Ca2Cu6P5 (I4/mmm): theory against experiment

Debye temperature. Calculations give 436 K with r2SCAN meta-GGA. Experiment gives 265 K (from the heat capacity's T³ term, on a polycrystal).

Lattice constant c. Calculations give 24.64 Å with DFT (PBE) and 24.45 Å with r2SCAN meta-GGA. Measurements give 24.657 Å and 24.663 Å (tetragonal, single and double Cu-P layers, 300 K, powder XRD).

Resistivity at 300 K. Calculations give 39 μΩ cm with r2SCAN meta-GGA. Experiment gives 9 μΩ cm (roughly, at room temperature, by a four-probe method, on a polycrystal).

Lattice constant a. Calculations give 4.015 Å with DFT (PBE) and 3.991 Å with r2SCAN meta-GGA. Measurements give 4.017 Å (tetragonal, single and double Cu-P layers, 300 K, powder XRD).

Band gap. Calculations give 0.00 eV with PBE+D3(BJ), 0.00 eV with DFT (PBEsol), 0.00 eV with DFT-LDA, 0.00 eV with r2SCAN meta-GGA, 0.00 eV with DFT (PBE), 0.00 eV with optB88-vdW, 0.00 eV with AM05, 0.00 eV with r²SCAN+rVV10 and 0.00 eV with r²SCAN+D3(BJ). Measurements give 0 eV (a metal, no gap).